{"formula": "LaZn₂CP", "sg": "P4mm, #99", "xc": "PBE", "remark": "doubtful", "density of states within about 0.4 eV of the Fermi level [states/eV per atom]": 0.147}
{"formula": "Pb₂W (0001) surface", "sg": "P6₂22, #180", "case": "10.1 Å thick film", "xc": "PBE", "work function [eV]": 4.16}
{"formula": "rock salt KF (001) surface", "case": "13.6 Å thick film", "xc": "PBEsol", "remark": "doubtful: it includes the strain energy of another functional's geometry", "surface energy [J/m²]": 0.21}
{"formula": "TiZr₃HfN₅", "sg": "R3m, #160", "case": "neutral nitrogen vacancy (site 1 of 5), calculated in a cell of 40 atoms", "xc": "LDA", "density of states within about 0.4 eV of the Fermi level [states/eV per atom]": 0.335}
{"formula": "dhcp Al (0001) surface", "case": "16.5 Å thick film", "xc": "PBEsol", "work function [eV]": 4.18, "experiment": "Al (Fm-3m): work function = 4.1 eV (typical value)"}
{"formula": "B2 CdSr (110) surface", "case": "11.2 Å thick film", "xc": "PBEsol", "density of states within about 0.2 eV of the Fermi level [states/eV per atom]": 0.928}
{"formula": "InHF₂", "sg": "P4/mmm, #123", "case": "oxygen atom occupying a fluorine lattice site, 12.5% O substitution", "xc": "PBE", "lattice constant a [Å]": 4.278, "lattice constant c [Å]": 3.723, "mean distance from the doped site to its 2 nearest neighbours [Å]": 2.150, "change in volume per atom [%]": 0.851}
{"formula": "PbInTe₂", "sg": "R3̄m, #166", "case": "chlorine atom occupying a tellurium lattice site, 7.14% Cl substitution", "xc": "PBE", "lattice constant a [Å]": 4.543, "lattice constant c [Å]": 22.51, "mean distance from the doped site to its 6 nearest neighbours [Å]": 3.239, "change in volume per atom [%]": 1.064}
{"formula": "AuRbO₂ (100) surface", "sg": "Cmcm, #63", "case": "11.8 Å thick film", "xc": "SevenNet-l3i5+D3(BJ) (machine-learned potential)", "surface energy [J/m²]": 0.32}
{"formula": "ZrHfO₄", "sg": "Pc, #7", "xc": "SevenNet-l3i5 (machine-learned potential)", "volume [Å³ per atom]": 11.6}
{"formula": "HfSiO₄", "sg": "Cmmm, #65", "xc": "PBEsol", "volume [Å³ per atom]": 10.2, "experiment": "HfSiO4 (I41/amd): volume = 10.73 Å³/atom (diffraction)"}
{"formula": "Al₂InP₂As (100) surface", "sg": "Imm2, #44", "case": "6.0 Å thick film", "xc": "PBE", "electron affinity [eV]": 4.98}
{"formula": "Co₂Fe₂Mn (001) surface", "sg": "C2/m, #12", "case": "4.5 Å thick film", "xc": "PBE", "surface energy [J/m²]": 2.52}
{"formula": "Zr2AlN", "sg": "P63/mmc", "case": "(10-10) surface, 8.4 Å film", "xc": "PBEsol", "density of states within about 0.2 eV of the Fermi level [states/eV per atom]": 0.710}
{"formula": "PdAg₂H₄", "sg": "I4/mmm, #139", "xc": "PBE", "remark": "doubtful: the cell is unstable against strain in DFT", "elastic constant C11 [GPa]": 114.8, "elastic constant C12 [GPa]": 21.53, "elastic constant C13 [GPa]": 38.98, "elastic constant C33 [GPa]": 118.3, "elastic constant C44 [GPa]": -30.95}
{"formula": "MoW₂NbSe₈", "sg": "Pmm2, #25", "xc": "PBE+D3(BJ)", "lattice constant a [Å]": 3.317, "lattice constant b [Å]": 12.64, "lattice constant c [Å]": 5.747}